{"formula": "Y5Ti3N8", "sg": "R-3m", "case": "+1.6% uniaxial strain along [1-100]", "xc": "DFT-r2SCAN", "mean transverse strain [%]": -0.324}
{"formula": "Hg2Zn2S3Te", "sg": "R3m, rhombohedral", "case": "-0.5% biaxial strain parallel to (11-20)", "xc": "PET-MAD-S 1.6 (machine-learned potential)", "energy relative to the unstrained cell [meV/atom]": 0.283, "mean in-plane stress, positive in tension [GPa]": -0.425}
{"formula": "C4H12Cl2CuN20", "sg": "P4nc", "xc": "HSE06+D3(BJ)", "formation energy [eV per atom]": -0.06}
{"formula": "Ca2ZnSeO6", "sg": "R-3, rhombohedral", "xc": "DFT-PBEsol", "shear modulus (Hill average) [GPa]": 44.01, "Young's modulus (Hill average) [GPa]": 120.0, "Poisson's ratio (Hill average)": 0.363, "longitudinal speed of sound in a polycrystal [km/s]": 6.492, "transverse speed of sound in a polycrystal [km/s]": 3.008}
{"formula": "monteponite (cadmium oxide)", "lab value": "a = 4.694 Å (298 K), density = 8.2386 g/cm³ (rock salt, 300 K, X-ray density)", "xc": "DFT-r2SCAN", "lattice constant a [Å]": 4.724, "density [g/cm³]": 8.088, "mean distance to the nearest neighbour [Å]": 2.362, "shortest distance from O to its first shell of neighbours [Å]": 2.362, "longest distance from O to its first shell of neighbours [Å]": 2.362}
{"formula": "GeSn3S7Te", "sg": "P3m1", "xc": "PET-MAD-S 1.6 (machine-learned potential)", "remark": "doubtful: it includes the strain energy of another functional's geometry", "formation energy [eV per atom]": -0.36}
{"formula": "In4GeS3", "sg": "I4/mmm", "case": "at 2 GPa", "xc": "MACE-MPA-0 (machine-learned potential)", "volume [Å³ per atom]": 22.0}
{"formula": "Fe3PdNi12", "sg": "P4/mmm", "xc": "EAM (force field)", "lowest optical phonon at the zone centre (negative if imaginary) [cm⁻¹]": 79.49}
{"formula": "V2MoO8", "sg": "Cmm2, orthorhombic", "case": "-1% biaxial strain parallel to (010)", "xc": "DFT-r2SCAN", "longest distance from V to its first shell of neighbours [Å]": 2.025, "strain normal to the (010) plane [%]": 0.568}
{"formula": "Mo2TaNbAs6", "sg": "Cm", "case": "at 6 GPa", "xc": "HISS", "volume [Å³ per atom]": 17.0}
{"formula": "CoIn2", "sg": "P6222, hexagonal", "case": "under 7.5 GPa", "xc": "PET-OMAD-S (machine-learned potential)", "enthalpy relative to the Fddd structure [meV/atom]": 5.990}
{"formula": "Bi-IV", "sg": "Cmce", "case": "-1.5% biaxial strain in the (010) plane", "lab value": "unstrained Bi (R-3m): volume = 34.99 Å³/atom (4 K, diffraction)", "xc": "DFT-PBEsol", "volume [Å³ per atom]": 30.4}
{"formula": "CoPt", "sg": "P4/nmm, tetragonal", "lab value": "CoPt (tetragonal, P4/mmm): saturation moment per atom = 1.18 μB", "xc": "DFT-HSE06", "magnetic moment [μB per atom]": 1.20}
{"formula": "Ru2BC", "sg": "P-6m2, hexagonal", "xc": "EV93", "remark": "doubtful: the average over energy may be far from the value at the Fermi level itself, and can even change the other way", "density of states within about 0.4 eV of the Fermi level [states/eV per atom]": 0.388}
{"formula": "hafnium nitride", "sg": "P-62m, hexagonal", "xc": "AM05", "density of states within about 0.2 eV of the Fermi level [states/eV per atom]": 0.615}
{"formula": "Pt7Pd", "sg": "Fm-3m", "xc": "GFN1-xTB (tight binding)", "remark": "without LO-TO splitting", "highest zone-center phonon [cm⁻¹]": 168}